DFT results

| Compound | Symmetry | Case | Theory | Atomic volume [Å³/atom] | experimental value |
|---|---|---|---|---|---|
| MgHg6Te7 | R3m | - | AM05 | 35 | - |
| Ge$_{8}$SiC$_{7}$ | P3m1, no. 156 | - | DFT-LDA | 13 | - |
| vacancy-ordered double perovskite Cs2PtCl6 | Fm-3m | +0.8% uniaxial strain along [110] | DFT (PBEsol) | 30 | unstrained Cs2PtCl6 (Fm-3m): volume 29.41 Å³/atom (diffraction) |
| Ta$_{4}$Hf$_{4}$TeSe$_{3}$ | I4mm, no. 107 | - | HSE06+D3(BJ) | 19 | - |
| Ga2PAs | P-3m1 | - | DFT (PBEsol) | 18 | - |
| Al13P2 | R-3m | - | DFT (PBEsol) | 24 | - |
| MgBeZn2Se4 | C2 | - | MACE-MPA-0 (machine-learned potential) | 23 | - |
| PbRbCl$_{3}$ | R$\bar{3}$c, no. 167 | - | HSE06 hybrid DFT | 35 | - |
| KCs$_{2}$HTe$_{2}$O$_{8}$ | C2/m, no. 12 | - | r²SCAN+D3(BJ)-ATM | 20 | - |
| MoNbTe$_{4}$ | P$\bar{3}$m1, no. 164 | (0001) biaxial strain, ε = +1% | rev-vdW-DF2 | 26 | - |
| Ga$_{3}$In$_{2}$P$_{5}$ | Cm, no. 8 | -2.4% axial strain in the [010] direction | SevenNet-0+D3(BJ) (machine-learned potential) | 22 | - |
| ZnMg$_{3}$S$_{4}$ | P$\bar{4}$3m, no. 215 | - | DFT (PBEsol) | 22 | - |
| NbCsRb$_{2}$O$_{4}$ | Ama2, no. 40 | - | r2SCAN meta-GGA | 25 | - |
| Rn | Im$\bar{3}$m, no. 229 | 3 GPa | r²SCAN+D3(BJ) | 49 | - |
| WMoGe$_{4}$ | Cmmm, no. 65 | 4 GPa | r2SCAN meta-GGA | 15 | - |
| GaTa$_{2}$C MAX phase | - | 8 GPa | SG4 | 14 | - |